When PrRhBr in No. 164 is calculated with r2SCAN+rVV10, the bulk modulus is 41 GPa. When Na2MgGeO4 in Pc is calculated with r2SCAN, the bulk modulus is 75 GPa. When Ni2Ga2Ge in No. 164 is calculated with PBEsol, the bulk modulus is 139 GPa. We ran r2SCAN on HfRhGe in No. 189 and found that its bulk modulus is 192 GPa. In experiments on BaTiSi3O9 (P-6c2), the bulk modulus is 117.9 GPa (benitoite, low-pressure hexagonal, single crystal, single-crystal X-ray diffraction compression). When BaTiSi3O9 in No. 188 is calculated with r2SCAN, the bulk modulus is 120 GPa. When Na3CrF6 in P21/c is calculated with r2SCAN+U, the bulk modulus is 54 GPa. We ran r2SCAN on Pd3B in No. 62 and found that its bulk modulus is 191 GPa. We ran r2SCAN+rVV10 on K2Sn2S3 in No. 199 and found that its bulk modulus is 14 GPa. We ran r2SCAN on Ca16IrSi7O32 in No. 8 and found that its bulk modulus is 96 GPa. We ran r2SCAN+rVV10 on TlSbP2S6 in No. 4 and found that its bulk modulus is 22 GPa. We ran r2SCAN+D4 on Bi2SeS2 in R3m and found that its bulk modulus is 32 GPa. We ran r2SCAN on Ho2InSe in Cmcm and found that its bulk modulus is 74 GPa.